Calculated properties

formula  system  method  volume [Å^3/atom]  experiment
cinnabar mercuric telluride  -2% biaxial strain in the (11-20) plane  AM05  28  unstrained HgTe (F-43m): volume 34.01 Å³/atom (diffraction)